Compound, Symmetry, System, expt., Functional, Remark, Result
PdSe (palladium(II) selenide), "P4_2/m, #84", uniaxial strain ∥ [110]: -1.2%, "unstrained PdSe (P42/mbc): volume = 19.50 Å³/atom (153 K, diffraction)", DFT (PBEsol), -, mean atomic volume 19.4 Å³ per atom
ZrPbO2Se, "P4/mmm, #123", -, -, PBE0, -, calculated Eg 2.17 eV
Rb2SnF6, P-3, +1.8% shear strain between [0001] and [1-100], -, DFT-LDA, doubtful, hole conductivity effective mass (directional harmonic mean) 5.726 m0
Nb2Hf, "Fd-3m, #227", -, -, DFT-LDA, -, N(E) within ~0.2 eV of EF 1.911 states/eV per atom